DFT-PBEsol gives CrMoO6 (space group No. 38) ((001)-plane biaxial strain: -1.5%) an average volume per atom of 14 Å3/atom.
DFT-PBE predicts that Cu3LiO2 (space group No. 166) has a lowest optical-branch frequency at the BZ center (negative for an imaginary mode) of 73.74 cm⁻¹.
DFT-PBEsol predicts that ordered W0.5Mo0.5O3 (space group No. 99) ((001)-plane biaxial strain: +1%) has an energy difference ΔE with respect to the unstrained lattice of 3.473 meV per atom and a mean in-plane stress (negative in compression) of 4.168 GPa.
DFT-PBEsol predicts that Co8RuPd (space group No. 10) has a theoretical band gap of 0.0 eV.
PET-OMat-S (machine-learned potential) predicts that W3TiSi8 (space group No. 71) has an average volume per atom of 14 Å3/atom.
vdW-DF-cx gives Ti2ZrHf2N5 (space group No. 44) ((001)-plane biaxial strain: +1%) an average volume per atom of 11 Å3/atom.
GFN1-xTB (tight binding) gives rock-salt TiN (ε_[110] = -0.5%, uniaxial) a lowest optical-branch frequency at the BZ center (negative for an imaginary mode) of 284.9 cm⁻¹.
DFT-r2SCAN gives spinel Ni2CoS4 ((001)-plane biaxial strain: +1.2%) a DOS within ~0.4 eV of EF of 0.501 states/eV per atom, an energy difference ΔE with respect to the unstrained lattice of 3.222 meV per atom and a mean in-plane stress (negative in compression) of 2.876 GPa.
DFT-PBE predicts that MoTiLi2O6 (space group No. 25) has a density of 3.336 g/cm3, a mean nearest-neighbour distance of 1.821 Å, a unit-cell edge length a of 3.742 Å, a b-axis length of 7.519 Å, a lattice parameter c of 4.488 Å and an average Mo-site bond length (5 nearest neighbors) of 1.862 Å.
PET-OMAD-S (machine-learned potential) predicts that In3Al3P4As2 (space group Cm) (remark: without LO-TO splitting) has a maximum zone-center phonon frequency (no LO-TO splitting) of 415 cm⁻¹.
SevenNet-0+D3(BJ) (machine-learned potential) gives Ti2BiNaO6 (space group No. 146) (under 4 GPa) a relative enthalpy ΔH vs. the P4mm polymorph of -28.53 meV per atom.
PBE+D4 predicts that Cu7KO4 (space group No. 12) has a harmonic average of the effective mass of holes over crystal directions of 1.033 m_0.
DFT-PBE gives Hf7Sr2O16 (space group No. 148) ((0001)-plane biaxial strain: -0.75%) an energy difference ΔE with respect to the unstrained lattice of 1.682 meV per atom and a mean in-plane stress (negative in compression) of -2.604 GPa.
PBE0@PBE gives defect chalcopyrite Ga2HgSe4 ((001)-plane biaxial strain: -1%) a theoretical band gap of 2.5 eV. When unstrained Ga2HgSe4 (defect chalcopyrite, I-4) is measured, the band gap is 1.95 eV (298 K).
PBE+D3(BJ) gives WNbS3Te (space group No. 156) ((0001)-plane biaxial strain: -1%) a unit-cell edge length a of 3.196 Å, a lattice parameter c of 12.81 Å, a density of 7.333 g/cm3, a mean nearest-neighbour distance of 2.497 Å, a shortest Te nearest-neighbour distance of 2.881 Å and a distance from tellurium to the furthest atom in its first coordination sphere of 2.881 Å.
rSCAN gives NbMnP2 (space group No. 164) (under 4.5 GPa) a total magnetic moment per atom of 0.6 Bohr magnetons per atom.
Stillinger-Weber (force field) gives Zn2HgCdS4 (space group No. 156) ((0001)-plane biaxial strain: -1.2%) an energy difference ΔE with respect to the unstrained lattice of 2.887 meV per atom and a mean in-plane stress (negative in compression) of -1.736 GPa.
DFT-PBEsol predicts that V2Cu3Sb4 (space group No. 194) (ε_[1-100] = -0.75%, uniaxial) has a DOS within ~0.4 eV of EF of 0.452 states/eV per atom, an energy difference ΔE with respect to the unstrained lattice of 0.564 meV per atom and a uniaxial stress σ (positive in tension) of -1.267 GPa.
DFT-r2SCAN predicts that Pb3GeSn2 (space group No. 156) (under 2 GPa) has a unit-cell edge length a of 4.579 Å, a lattice parameter c of 11.45 Å, a density of 7.444 g/cm3, a mean nearest-neighbour distance of 2.771 Å, a shortest Sn nearest-neighbour distance of 2.634 Å and a distance from tin to the furthest atom in its first coordination sphere of 2.869 Å.
DFT-PBE gives Pb6SSe4Te (space group P-6m2) a lowest optical-branch frequency at the BZ center (negative for an imaginary mode) of 16.92 cm⁻¹.
DFT (LDA) predicts that Ge2Ga2Se5 (space group No. 164) has an average volume per atom of 21 Å3/atom.
PET-MAD-S 1.6 (machine-learned potential) predicts that wurtzite InAs has a lowest optical-branch frequency at the BZ center (negative for an imaginary mode) of 48.78 cm⁻¹.
DFT-r2SCAN gives Pt2GeSi (space group Pmc21) (+2% biaxial strain in the (001) plane) a DOS within ~0.2 eV of EF of 0.234 states/eV per atom.
SevenNet-l3i5 (machine-learned potential) gives α-FeBiO3 (under 2.5 GPa) an average volume per atom of 12 Å3/atom. When FeBiO3 (R3c) at ambient pressure is measured, the volume is 12.48 Å³/atom (diffraction).